Computed values

We ran optB86b-vdW on Zr₃Te₄ (R3̄m) (remark: doubtful: it includes the strain energy of another functional's geometry) and found that its E_f is -0.70 eV atom⁻¹.
We ran PBEsol on MgHgTeSe (Cm) and found that its reciprocal of the direction-averaged inverse hole effective mass is 0.179 m0, its G_Hill is 13.53 GPa, its Hill-averaged Young's modulus is 36.72 GPa, its highest Gamma-point phonon wavenumber of the calculated cell is 275.3 cm^-1, its ΔE_mix vs. Cm MgHgSe₂ and Cm MgHgTe₂ is -10.37 meV/atom and its ν_H is 0.357.
We ran r²SCAN on NiSn₄ (Fmmm) and found that its average volume per atom is 23.6 Å^3/atom.
We ran LDA on C₅Si₃ (Amm2) and found that its calculated VBM–CBM gap is 0.00 eV.
We ran r2SCAN+SOC on ZnSnSb2 (I-42d) (+1.5% biaxial strain in the (110) plane) and found that its elastic strain energy is 4.177 meV/atom and its average in-plane stress (tensile positive) is 1.407 GPa.
When CaCuGa₂Ge (I4mm) is calculated with PBEsol, the average volume per atom is 18.0 Å^3/atom.
We ran PBEsol on MgZnO2 (P63mc) (at 9 GPa) (remark: without LO-TO splitting) and found that its ω_max(Γ) is 676 cm^-1.
When ZnV2O6 (Amm2) is calculated with r²SCAN, the low-frequency dielectric constant is 13.4. In experiments on ZnV2O6 (C2/m), the static permittivity is 14.6 (polycrystal, microwave dielectric measurement).